DFT results

crystal  space group  system  theory  remark  result  observed
NbWSe2S2  P3m1  neutral Nb vacancy, 24-atom cell  PBE+D3(BJ)  -  density of states within about 0.4 eV of the Fermi energy 0.261 states/eV per atom  -
matlockite-type lanthanum oxychloride  -  (100)-oriented surface, 4.1 Å thick  WC  -  calculated lowest direct band-gap energy E_dir 4.735 eV  -
Sn2CGe  R3m  (11-20) surface, 7.9 Å film  RPBE  -  valence band maximum below the vacuum level 4.11 eV  -
B2 ScRu  Pm-3m, cubic  (110)-oriented surface, 13.6 Å thick  DFT (PBEsol)  -  density of states within about 0.2 eV of the Fermi energy 0.885 states/eV per atom  -
rutile vanadium dioxide  P4_2/mnm, tetragonal  Bi_V, 1/8 substitution  DFT (PBE)  -  density of states within about 0.4 eV of the Fermi energy 0.439 states/eV per atom; spin polarization around the Fermi energy 82.92 %; total magnetic moment per cell 6 μ_B; maximum site-projected spin moment 1.056 μ_B  -
cubic tantalum monocarbide  -  (110)-oriented surface, 14.1 Å thick  DFT (r2SCAN)  -  surface formation energy 3.43 J m-2  TaC (phase not stated): mean surface energy = 1.29 J/m² (1373 K)
Ru2ZnSi  P4/mmm, tetragonal  (110)-oriented surface, 8.2 Å thick  DFT (PBE)  -  density of states within about 0.2 eV of the Fermi energy 1.036 states/eV per atom  -
cubic aluminium phosphide  -  neutral V_Al, supercell of 54 atoms  DFT (LDA)  doubtful: the moment doesn't fit the electron count, so bands are partly filled on this k-mesh  total magnetic moment per cell 1.25 μ_B; maximum site-projected spin moment 0.207 μ_B  -
CdZnSSe  P3m1, trigonal  (11-20)-oriented surface, 4.1 Å thick  GLLB-SC  -  calculated lowest direct band-gap energy E_dir 4.368 eV  Cd0.5Zn0.5S0.5Se0.5 (wurtzite, P63mc): band gap = 2.43 eV (film, 300 K, optical transmission)
WMo3S8  P-6m2, hexagonal  -  HSE06@PBE  -  calculated largest spacing between adjacent energy levels near the Fermi level 1.412 eV; calculated occupied-unoccupied gap 1.412 eV  -
RhCo  Amm2, orthorhombic  -  DFT (PBEsol)  -  V/N 12.1 Å3/atom  -
CdHg5Te6  P31m, trigonal  -  DFT (PBEsol)  -  a 7.964 Å; lattice parameter c 7.555 Å  -
Ba2ZrSnO6  P4/mmm, tetragonal  Lu_Ba, 1/6 substitution  PW91  doubtful: it includes the strain energy of another functional's geometry  energy of substitution 1.05 eV  -
AgP2  P21/c  (001) surface, 10.7 Å film  PET-OMAD-S (machine-learned potential)  -  surface formation energy 1.07 J m-2  -
Pt3TeSSe4  Cm, monoclinic  neutral Te_Se (site 4 of 4), 27-atom supercell, referenced to the pure elements  PET-OMat-S (machine-learned potential)  doubtful: it includes the strain energy of another functional's geometry  formation energy 0.36 eV  -
CdO (cadmium(II) oxide)  F-43m, cubic  (110)-oriented surface, 3.6 Å thick  PBE+D3  -  calculated lowest direct band-gap energy E_dir 1.155 eV  bulk CdO (Fm-3m): smallest direct gap = 2.28 eV (100 K, thermoreflectance)
Ca2PI  R-3m, rhombohedral  (11-20)-oriented surface, 12.9 Å thick  AM05  doubtful: it includes the strain energy of another functional's geometry  surface formation energy 0.75 J m-2  -
W2CoB2  Immm, orthorhombic  (100)-oriented surface, 7.9 Å thick  DFT (PBEsol)  -  work function φ 4.78 eV  -
Mg2SO  P4/mmm, tetragonal  (110)-oriented surface, 14.6 Å thick  PBE0@PBE  -  calculated lowest direct band-gap energy E_dir 5.193 eV  -
Li2SnWO6  R3  Cd substituting for Li (site 1 of 2), 1 in 8  DFT (PBEsol)  -  calculated largest spacing between adjacent energy levels near the Fermi level 2.594 eV; calculated occupied-unoccupied gap 0.000 eV  -
Pt3ZnSO5  Pm  -  WC  doubtful: it includes the strain energy of another functional's geometry  E_form -0.79 eV per atom  -
FePtPdNi  Pmmm, orthorhombic  -  DFT (LDA)  -  density of states within about 0.4 eV of the Fermi energy 1.059 states/eV per atom; spin polarization around the Fermi energy -45.31 %; maximum site-projected spin moment 3.023 μ_B  -
CaPd2As2  I4/mmm  (100) surface, 8.6 Å film  DFT (r2SCAN)  -  work function φ 4.17 eV  -
KNa5Sb2  P3m1, trigonal  -  rev-vdW-DF2  doubtful: it includes the strain energy of another functional's geometry  mixing energy relative to Na3Sb and K3Sb in the P63/mmc structure 5.074 meV per atom  -